* tetragonal YPd2Si2 (I4/mmm): DFT-r2SCAN atomic volume 17.0 Å3/atom
* tetragonal HfMo2O8 (P4/nnc): DFT-r2SCAN atomic volume 14.9 Å3/atom
* tetragonal Ti2In5 (P4/mbm): DFT-r2SCAN atomic volume 21.6 Å3/atom
* KWO2N (Pmc21): r²SCAN+rVV10 atomic volume 12.9 Å3/atom
* monoclinic AgAlP2S6 (C2): rev-vdW-DF2 atomic volume 20.3 Å3/atom
* Nb2VSiC (Cmcm): DFT-r2SCAN atomic volume 13.6 Å3/atom
* monoclinic MgCdSi2Se6 (C2): DFT-r2SCAN atomic volume 27.3 Å3/atom
* orthorhombic Li5AgAs2 (Pmmn): DFT-HSE06 atomic volume 16.4 Å3/atom
* monoclinic Rb2TeSeS (Cm): r²SCAN+rVV10 atomic volume 32.5 Å3/atom
* cubic FeNiBeSi (F-43m): DFT-r2SCAN atomic volume 9.7 Å3/atom
* cubic Li2CuP (F-43m): DFT-r2SCAN atomic volume 11.8 Å3/atom [experiment: Li2CuP (P-3m1): volume = 13.68 Å³/atom (diffraction)]
* hexagonal ThBeGe (P63/mmc): r²SCAN+rVV10 atomic volume 19.4 Å3/atom
* monoclinic Ho2MgTiO6 (P21): DFT-r2SCAN atomic volume 11.2 Å3/atom
* orthorhombic MgInCl3 (Pnma): r²SCAN+rVV10 atomic volume 24.2 Å3/atom
* cubic LiScRh2 (Fm-3m): DFT-r2SCAN atomic volume 14.4 Å3/atom
* tetragonal LaPaN2Se (I4mm): r²SCAN+rVV10 atomic volume 19.3 Å3/atom